Ag$_{3}$In$_{4}$ (Amm2, #38) by PBEsol => heat of formation -0.01 eV atom⁻¹
Mg$_{2}$Cd$_{2}$HgTe$_{5}$ (P3m1, #156) by PBE => ρ$_{calc}$ 5.171 g/cc, average distance from each atom to its closest neighbor 2.845 angstrom, lattice parameter a 4.660 angstrom, cell parameter along the c axis 37.97 angstrom, ⟨d⟩ from the Te site to its 4 NNs 2.852 angstrom
body-centered tetragonal zinc oxide, external pressure of 6 GPa by LDA => volume per atom 11.4 Å³ per atom; vs measured: ZnO (P63mc) at ambient pressure: volume 11.90 Å³/atom (293 K, diffraction)
FeCoNi (P2/m, #10), uniaxial [001] strain of +1.6% by revTPSS => magnetic moment 1.70 Bohr magnetons per atom; vs measured: unstrained Fe0.3333Co0.3333Ni0.3333 (alloy, Fm-3m): saturation moment per atom 1.7 μB (5 K, SQUID magnetometry)
beryllium sulfate (I$\bar{4}$, #82) by LAK => average electron effective mass 0.57 m₀
Ga7P4Sb3 (Cm), Cm order with 33% unlike pairs by HSE06 => computed E$_{g}$ (direct) 1.067 eV
Mo$_{4}$SSe$_{5}$Te$_{2}$ (P3m1, #156), -0.8% isotropic strain within the (0001) plane by PBE+D3(BJ) => lattice parameter a 3.284 angstrom, cell parameter along the c axis 25.79 angstrom, ρ$_{calc}$ 7.346 g/cc, average distance from each atom to its closest neighbor 2.534 angstrom, min. Mo–1NN distance 2.411 angstrom, longest Mo bond length in the first coordination shell 2.701 angstrom
Cd$_{2}$SeTe (P3m1, #156), cell parameters taken from Hg$_{2}$SeTe by PBE0 => computed band gap E$_{g}$ 1.45 eV
NbMoS$_{4}$ (P2/m, #10) by PET-MAD-S 1.6 (machine-learned potential) (remark: doubtful: it includes the strain energy of another functional's geometry) => heat of formation -0.93 eV atom⁻¹
MnZn (Pm$\bar{3}$m, #221) by LDA => electronic DOS in a window of about ±0.2 eV centered on the Fermi energy 0.625 states/eV per atom, Fermi velocity averaged over the Fermi surface 2.705 10⁵ m/s, spin polarisation of the electronic states near the Fermi level -65.76 %, maximum spin magnetic moment on a single atom 2.670 μ_B; vs measured: Mn0.50Zn0.50 (alloy, β1, CsCl type, Pm-3m): ordered moment 3.4 μB (for Mn, canted, total Mn moment, neutron diffraction)
Cd2AsBr (R-3m), keeping the Cd2AsI lattice by LDA => computed band gap E$_{g}$ 0.00 eV
WMoS3Se (P3m1), at 1 GPa by GFN1-xTB (tight binding) => volume per atom 17.4 Å³ per atom
aluminum monoxycarbide (R3m, #160), cell parameters taken from Ga$_{2}$CO by SevenNet-l3i5 (machine-learned potential) => lowest zone-center optical phonon frequency (negative if imaginary) 182.4 cm^-1
palladium sulfide (P6$_{3}$/mmc, #194) by LDA (remark: doubtful: it includes the strain energy of another functional's geometry) => heat of formation -0.31 eV atom⁻¹; vs measured: PdS (P42/m): formation enthalpy -75 kJ/mol
SnGeO$_{2}$ (P4/nmm, #129), -3% isotropic strain within the (001) plane by rev-vdW-DF2 => lowest zone-center optical phonon frequency (negative if imaginary) 52.16 cm^-1
MgEu$_{5}$Sb$_{3}$ (P6$_{3}$/mcm, #193) by PBE+U => volume per atom 32.6 Å³ per atom